Computed values

compound; space group; case; method; remark; result; expt.
CrCl3; C2/m; -; RPBE; -; "lattice constant a 6.182 Å; lattice constant b 10.707 Å; lattice constant c 7.449 Å; cell angle β 104.47 degrees"; a = 5.96, b = 10.319, c = 6.116 Å (monoclinic, powder, 293 K, neutron diffraction, on the paper's own axes)
FeGa3; P4_2/mnm; -; vdW-DF-cx; -; formation energy -0.25 eV per atom; formation enthalpy = -99.2 kJ/mol (powder, 298 K, direct synthesis calorimetry)
black orthorhombic CsPbI3; -; at the r2SCAN+rVV10 geometry; G0W0 and the Wannier-Mott model, for the lowest exciton, which may be dark or indirect; with the binding by the Wannier–Mott model; calculated optical gap 2.97 eV; -
Ag2WO4; Pnn2; -; r2SCAN+rVV10; -; cohesive energy 5.17 eV per atom; -
Au2HfAl; Fm-3m; -; DFT (PBEsol); -; volume 17.5 Å³ per atom; -
vacancy-ordered double perovskite Cs2TeBr6; -; -; RPBE; -; volume 47.3 Å³ per atom; volume = 35.71 Å³/atom (diffraction)
β-FeSi2; -; -; revPBE; -; magnetic moment 0.00 μB per atom; -
Ag2MoO4; Fd-3m; -; r2SCAN+rVV10; -; volume 14.1 Å³ per atom; volume = 14.45 Å³/atom (298 K, diffraction)
cubic AlAs; -; -; r2SCAN-L; -; lattice constant a 5.680 Å; a = 5.661 Å (zincblende, 298 K)
YbVO4; I4_1/amd; -; PBE0; -; spin moment of Yb 0.99 μB; -
NdPt2; Fd-3m; -; r2SCAN, corrected for spin-orbit coupling; -; formation energy -1.11 eV per atom; formation enthalpy = -293.8 kJ/mol (powder, direct synthesis calorimetry)
AgAuTe4; P2/c; -; HSE06 hybrid DFT; -; "elastic constant C33 74.4 GPa; elastic constant C44 14.3 GPa; elastic constant C66 22.4 GPa"; -
brannerite-type MgV2O6; C2/m; -; vdW-DF2; it relaxed far from the starting structure; formation energy -2.81 eV per atom; formation enthalpy = -2208.3 kJ/mol (298 K)
orthorhombic GeS; -; -; PBE0; -; calculated band gap 2.36 eV; band gap = 1.7 eV (orthorhombic distorted rocksalt)
Ti2AlC MAX phase; P6_3/mmc; -; r2SCAN0; -; "lattice constant a 3.039 Å; lattice constant c 13.629 Å"; a = 3.04 Å (Cr2AlC type)
antifluorite Li2O; -; -; r2SCAN+rVV10; -; calculated least direct gap 6.20 eV; -
CsTmCdTe3; Cmcm; -; MS2; 4f levels left out; calculated least direct gap 1.65 eV; band gap = 2.01 eV (orthorhombic)
LaCuOTe; P4/nmm; on the r2SCAN structure; HSE06 hybrid DFT; -; calculated band gap 2.21 eV; band gap = 2.4 eV (indirect)
zinc-blende CdS; -; -; r2SCANh; -; Debye temperature 220 K; CdS (P63mc): Debye temperature = 219 K
alpha-LiIO3; -; -; revPBE+D3; -; "lattice constant a 5.443 Å; lattice constant c 5.082 Å"; a = 5.481, c = 5.171 Å (α, single crystal)
half-Heusler ErPdSb; -; -; revPBE+D3; -; formation energy -1.08 eV per atom; -
Li2WO4; R-3; -; DFT (PBEsol); -; calculated band gap 5.14 eV; optical gap = 4.1 eV (direct-transition Tauc fit, Kubelka-Munk Tauc plot)
ThSi2-type BaGe2; -; -; r2SCAN0; -; volume 28.0 Å³ per atom; volume = 27.76 Å³/atom (diffraction)
Ag2PdO2; Immm; at the r²SCAN equilibrium geometry; G0W0 from r2SCAN; -; calculated least direct gap 1.70 eV; -